Calculated properties

ordered Zr0.5Ti0.5O2 (space group I-4m2) (+2.4% uniaxial strain along [110]) was studied in HSEsol, where its calculated lowest direct bandgap equals 3.922 eV. In the lab, unstrained Zr0.5Ti0.5O2 (alloy, Pbcn) shows a band gap of 3.65 eV (diffuse reflectance at room temperature).

Within HSE06@PBE, Pb2HfGeN4 (space group Cm) is found to have a calculated lowest direct bandgap of 3.096 eV.

Within HSE06@PBE, AlTaO4 (space group C2/m) is found to have a calculated lowest direct bandgap of 6.250 eV.

Within PBE0@PBE, ordered Ge0.5Si2.5N4 (space group Pm) (+2.25% shear strain between [001] and [010]) is found to have a calculated lowest direct bandgap of 6.372 eV.

YScB2O6 (space group R-3) (+3% biaxial strain in the (0001) plane) was studied in r2SCAN, where its calculated lowest direct bandgap equals 4.956 eV.

Within HSE06@PBE, boron nitride (space group P-6m2) (+3% biaxial strain in the (0001) plane) is found to have a calculated lowest direct bandgap of 5.551 eV. Measurements on BN (hexagonal (layered), P63/mmc) find a smallest direct gap of 6.42 eV (film, 300 K, photocurrent excitation spectroscopy).

Rb2O6IBr (space group Cm) was studied in HSE06@PBE, where its calculated lowest direct bandgap equals 4.070 eV.

Within HSE06@PBE, CdMgZn2Te4 (space group Pmm2) (+1.5% uniaxial strain along [010]) is found to have a calculated lowest direct bandgap of 1.809 eV.

HfZrO4 (space group R-3m) was studied in HSE06@PBE, where its calculated lowest direct bandgap equals 5.629 eV.

Within PBE+D3(BJ), a sheet of BiSbSe2Te (+2% uniaxial strain along a shortest lattice vector) is found to have a calculated lowest direct bandgap of 1.160 eV.

Within HSE06@PBE, double perovskite Ba2MgWO6 (space group Fm-3m) (+0.8% biaxial strain in the (001) plane) is found to have a calculated lowest direct bandgap of 4.731 eV.

Within HSE06@PBE, CsPbSnF5 (space group Fmmm) is found to have a calculated lowest direct bandgap of 4.361 eV.

Within HSE06@PBE, In2GaAlO6 (space group P-6m2) (at 6 GPa) is found to have a calculated lowest direct bandgap of 3.745 eV.

Within HSE06@PBE, Cs2Sn2Cl3I3 (space group Pmmm) (remark: doubtful: the step to a band edge, which was taken from another method's bands, may not hold here) is found to have a calculated lowest direct bandgap of 0.839 eV.

Within PBE0@PBE, ZrPtS4 (space group P2/m) (-4.5% biaxial strain in the (100) plane) is found to have a calculated lowest direct bandgap of 2.045 eV.

zinc-blende aluminum phosphide (+0.75% shear strain between [110] and [001]) was studied in GW (G0W0@PBE), where its calculated lowest direct bandgap equals 4.056 eV. Measurements on unstrained AlP (F-43m) find a smallest direct gap of 3.6 eV (298 K, at zone centre).

SnGe2Si2 (space group Cm) (+0.5% biaxial strain in the (001) plane) was studied in r2SCAN, where its calculated lowest direct bandgap equals 0.742 eV.

Within optB88-vdW, LiBiSeTe (space group Pmn21) (+2% uniaxial strain along [001]) is found to have a calculated lowest direct bandgap of 1.048 eV.

zirconium dioxide (space group P4_2/nmc) (+3% shear strain between [001] and [100]) was studied in PBE, where its calculated lowest direct bandgap equals 4.126 eV. Experiment gives ZrO2 (tetragonal, P42/nmc) a smallest direct gap of 5.87 eV (film, nanostructure, 5 nm layers in Al2O3 nanolaminate, Al2O3 absorption subtracted, optical transmission and reflection).

Within PBEsol, beta-silicon carbide (+3.6% uniaxial strain along [110], other dimensions held) is found to have a calculated lowest direct bandgap of 4.063 eV. Experiment gives unstrained SiC (cubic, F-43m) a smallest direct gap of 6.0 eV (300 K).

SiGe (space group P3m1) (at 4 GPa) was studied in revPBE+SOC, where its calculated lowest direct bandgap equals 0.541 eV.

Within TASK, β-germanium nitride (space group P6_3/m) is found to have a calculated lowest direct bandgap of 3.386 eV.

Within HSE06@PBE, pyrite-type magnesium peroxide is found to have a calculated lowest direct bandgap of 6.282 eV. In the lab, MgO2 (Pa-3) shows an optical gap of 4.41 eV (nanostructure, UV-Vis absorption).

Al3PAs2 (space group P3m1) (on the lattice of Ga3PAs2) was studied in HSE06, where its calculated lowest direct bandgap equals 3.113 eV.

ordered In0.6Al0.4P (space group I-4m2) was studied in LAK, where its calculated lowest direct bandgap equals 2.050 eV. As measured, In0.6Al0.4P (alloy, P63mc) has a band gap of 2.23 eV (nanostructure, 300 K, photoluminescence).

Within r2SCAN, La2LuYO6 (space group Pm) is found to have a calculated lowest direct bandgap of 4.553 eV.

Within HSE06@PBE, ordered CdS0.5Se0.5 (space group Cm) (+4.5% shear strain between [100] and [010]) is found to have a calculated lowest direct bandgap of 1.533 eV.

Within GFN1-xTB (tight binding), Mo4S7Se (space group Pm) (+2.25% uniaxial strain along [010], other dimensions held) (remark: doubtful: it relaxed to a cell whose proportions differ from the given one's by over 8%) is found to have a calculated lowest direct bandgap of 0.995 eV.

Within GW (G0W0@PBE), BC2N (space group Pmm2) (+3% uniaxial strain along [010]) is found to have a calculated lowest direct bandgap of 2.814 eV.

ordered In0.75Ga0.25P (space group Pmm2) was studied in PBE+D3(BJ), where its calculated lowest direct bandgap equals 0.825 eV. In the lab, In0.75Ga0.25P (P63mc) shows a band gap of 1.6 eV (nanostructure, 10 K, photoluminescence assigned to band-to-band emission).

PbTi2SnO6 (space group P4/mmm) was studied in WC, where its calculated lowest direct bandgap equals 1.226 eV.

ordered In0.75Ga0.25Te (space group I422) (+3% biaxial strain in the (110) plane, other dimensions held) was studied in r2SCAN, where its calculated lowest direct bandgap equals 0.633 eV.